Simulation summary

tetragonal ZrPt₅Si (space group No. 123) by HSE06 -> theoretical band gap 0.00 eV
tetragonal Ti₅Ir₄In (space group No. 123) by r2SCAN -> theoretical band gap 0.00 eV
Na2LaYS4 (space group P2/m) by HSE06 -> theoretical band gap 3.29 eV
trigonal BaPuTiO₆ (space group No. 163) by r2SCAN -> theoretical band gap 0.68 eV
rhombohedral SmUO₄ (space group No. 166) by HSE06 (remark: 4f levels left out) -> theoretical band gap 2.74 eV
rhombohedral Ba₂CaSbO₆ (space group No. 148) by HSE06 -> theoretical band gap 0.17 eV
trigonal KSrUCl₆ (space group No. 163) by HSE06 -> theoretical band gap 3.33 eV
orthorhombic SrPtCu (space group No. 74) by r2SCAN -> theoretical band gap 0.00 eV
cubic Cs₂NaPbF₆ (space group No. 225) by HSE06 -> theoretical band gap 1.27 eV
monoclinic Na₃Mn₂CrTe₆ (space group No. 12) by r²SCAN+rVV10 -> theoretical band gap 0.00 eV
monoclinic Ti₃Ni₂Rh₂As₄ (space group No. 6) by HSE06 -> theoretical band gap 0.00 eV
monoclinic Sr₅PbTe₆ (space group No. 12) by HSE06 -> theoretical band gap 2.74 eV
monoclinic BiMnSn₂Te₅ (space group No. 4) by r²SCAN+rVV10 -> theoretical band gap 0.08 eV
orthorhombic Cu₄Ge (space group No. 74) by HSE06 -> theoretical band gap 0.00 eV
monoclinic KNa₂PbF₈ (space group No. 10) by HSE06 -> theoretical band gap 4.43 eV
tetragonal K₂UWO₆ (space group No. 139) by HSE06 -> theoretical band gap 1.27 eV
tetragonal Cs₂KMg₂Br₇ (space group No. 139) by r²SCAN+rVV10 -> theoretical band gap 4.06 eV
orthorhombic samarium cobaltite (SmCoO₃) (space group No. 62) by HSE06 (remark: 4f levels left out) -> theoretical band gap 3.03 eV
In4SnSe7 (space group Pmn21) by HSE06 -> theoretical band gap 2.29 eV
monoclinic YBiO₃ (space group No. 15) by HSE06 -> theoretical band gap 4.23 eV [measured: YBiO3 (defective fluorite-type cubic, Fm-3m): smallest direct gap = 3.6 eV (film, spectroscopic ellipsometry and optical transmission)]
BaCoBr4 (space group I41/amd) by HSE06 -> theoretical band gap 4.32 eV
tetragonal Cs₃TiCl₇ (space group No. 127) by r²SCAN+rVV10 -> theoretical band gap 2.06 eV
trigonal PbHfCl₆ (space group No. 163) by HSE06 -> theoretical band gap 4.95 eV
monoclinic C₁₂H₈N₄Nd₂O₁₄ (space group No. 15) by HSE06 (remark: 4f levels left out) -> theoretical band gap 4.54 eV
Nd(S2O7)(HSO4) (space group P21/c) by HSE06 (remark: 4f levels left out) -> theoretical band gap 7.49 eV
Pr5Ta2O12 (space group C2/m) by r2SCAN (remark: 4f levels left out) -> theoretical band gap 0.89 eV
monoclinic Sr₅Sn₄ (space group No. 12) by r2SCAN -> theoretical band gap 0.00 eV
orthorhombic Ba₆Ag₃O (space group No. 36) by HSE06 -> theoretical band gap 0.00 eV
Ta2PdS5 (space group C2/m) by HSE06 -> theoretical band gap 0.00 eV
AgMg2AlTe4 (space group I-42m) by GW (G₀W₀@r²SCAN) -> theoretical band gap 3.18 eV
tetragonal BaPt₂S₃ (space group No. 92) by HSE06 -> theoretical band gap 2.32 eV
IrI2Cl (space group C2/m) by HSE06 -> theoretical band gap 2.28 eV